Computed values

r2SCAN+rVV10 run on Mn₃LiS₄F₂ in P3̄m1, under uniaxial strain of -1% in the [112̄0] direction (remark: without LO-TO splitting) finished: highest zone-center phonon = 385 cm⁻¹
PET-OMat-S (machine-learned potential) run on MgCdSc8Zr2 in I4/mmm, +0.8% biaxial strain in the (110) plane (remark: without LO-TO splitting) finished: highest zone-center phonon = 240 cm⁻¹
PET-OMAD-S (machine-learned potential) run on RbAgSc2S4 in P-6m2 (remark: without LO-TO splitting) finished: highest zone-center phonon = 366 cm⁻¹
r2SCAN+D3(BJ) run on CuCN in R3m, constrained to the AgCN lattice (remark: doubtful: it relaxed to a cell whose proportions differ from the given one's by over 8%; without LO-TO splitting) finished: highest zone-center phonon = 2059 cm⁻¹
MACE-MPA-0 (machine-learned potential) run on ordered Hf₀.₅Ti₁.₅Si in P3̄m1 (remark: without LO-TO splitting) finished: highest zone-center phonon = 351 cm⁻¹
r2SCAN run on ZrMg₂O₄ in Imma (remark: without LO-TO splitting) finished: highest zone-center phonon = 673 cm⁻¹
PET-OMat-S (machine-learned potential) run on HfMg₆O₈ in Fm3̄m (remark: without LO-TO splitting) finished: highest zone-center phonon = 671 cm⁻¹
r2SCAN+D3(BJ) run on MgBr₂ in P6₃mc (remark: without LO-TO splitting) finished: highest zone-center phonon = 341 cm⁻¹
PBEsol run on Be₂LiNaAs₂ in P3̄m1 (remark: without LO-TO splitting) finished: highest zone-center phonon = 599 cm⁻¹
MACE-MPA-0 (machine-learned potential) run on HgNa₂SiSe₄ in I4̄2m (remark: without LO-TO splitting) finished: highest zone-center phonon = 398 cm⁻¹
r2SCAN run on MoN in P63/mmc, +1% uniaxial strain along [0001] (remark: without LO-TO splitting) finished: highest zone-center phonon = 591 cm⁻¹
PBEsol run on GaInNa₂S₄ in I4̄ (remark: without LO-TO splitting) finished: highest zone-center phonon = 353 cm⁻¹
r2SCAN run on Cd₂MgTe₃ in Cmc2₁, ε = -2.25% along [001], all other strain components zero (remark: without LO-TO splitting) finished: highest zone-center phonon = 257 cm⁻¹
HSE06 run on In₂Au₂Sb in P3̄m1, under uniaxial strain of -3% in the [112̄0] direction (remark: without LO-TO splitting) finished: highest zone-center phonon = 139 cm⁻¹
PET-OMAD-S (machine-learned potential) run on Al2B3N4Sb in Imm2 (remark: without LO-TO splitting) finished: highest zone-center phonon = 976 cm⁻¹
PET-OMat-S (machine-learned potential) run on Al₃P₂As in I4̄m2, (001) biaxial strain, ε∥ = +1.5%, ε⊥ = 0 (remark: without LO-TO splitting) finished: highest zone-center phonon = 417 cm⁻¹
PBEsol+D3 run on monoclinic NO₂, under 6 GPa pressure (remark: without LO-TO splitting) finished: highest zone-center phonon = 1792 cm⁻¹; vs measured: NO2 (Im-3) at ambient pressure: highest zone-centre phonon = 1724 cm⁻¹ (Raman)
rev-vdW-DF2 run on 2H-TaS2 in P63/mmc (remark: without LO-TO splitting) finished: highest zone-center phonon = 400 cm⁻¹; vs measured: highest zone-centre phonon = 404 cm⁻¹ (2H, single crystal, 300 K, Raman spectroscopy)
PET-OMat-S (machine-learned potential) run on Sn₅Ag in Cmmm (remark: without LO-TO splitting) finished: highest zone-center phonon = 104 cm⁻¹
r2SCAN run on Pb₃Sn₂S₃Se₂ in R3̄m (remark: without LO-TO splitting) finished: highest zone-center phonon = 225 cm⁻¹
r2SCAN run on CuMoTi₂ in Fm3̄m (remark: without LO-TO splitting) finished: highest zone-center phonon = 258 cm⁻¹
PET-MAD-S 1.6 (machine-learned potential) run on Ga₆P₂AsSb₃ in P3m1, under uniaxial strain of +3.6% in the [0001] direction (remark: without LO-TO splitting) finished: highest zone-center phonon = 337 cm⁻¹
PBEsol run on Al3BNP3 in Cm (remark: without LO-TO splitting) finished: highest zone-center phonon = 724 cm⁻¹
HSE06 run on Ca₄TeSeF₄ in Cmmm, +3% (001) biaxial strain (remark: without LO-TO splitting) finished: highest zone-center phonon = 373 cm⁻¹
r2SCAN run on B₅N₄Sb in Imm2 (remark: without LO-TO splitting) finished: highest zone-center phonon = 1070 cm⁻¹
HSE06 run on Ga₂InAu in P4/mmm, constrained to the AuInSn₂ lattice (remark: without LO-TO splitting) finished: highest zone-center phonon = 108 cm⁻¹
r2SCAN run on CuInO2 in Pna21 (remark: without LO-TO splitting) finished: highest zone-center phonon = 627 cm⁻¹; vs measured: CuInO2 (3-layer polytype, R-3m): highest zone-centre phonon = 678 cm⁻¹ (powder, Raman)
PET-MAD-S 1.6 (machine-learned potential) run on In₃PAs₂ in I4̄m2 (remark: without LO-TO splitting) finished: highest zone-center phonon = 295 cm⁻¹
PBEsol run on MoW₂Nb₂Ta in Amm2 (remark: without LO-TO splitting) finished: highest zone-center phonon = 272 cm⁻¹
PET-OMAD-S+D3(BJ) (machine-learned potential) run on Al₂GaInSb₄ in P4̄m2 (remark: without LO-TO splitting) finished: highest zone-center phonon = 333 cm⁻¹
SevenNet-l3i5 (machine-learned potential) run on Ga₂SbBi in I4̄2d (remark: without LO-TO splitting) finished: highest zone-center phonon = 171 cm⁻¹
r2SCAN+D3(BJ) run on Li₂KRbSe₂ in P4mm, -1.5% (110) biaxial strain (remark: without LO-TO splitting) finished: highest zone-center phonon = 379 cm⁻¹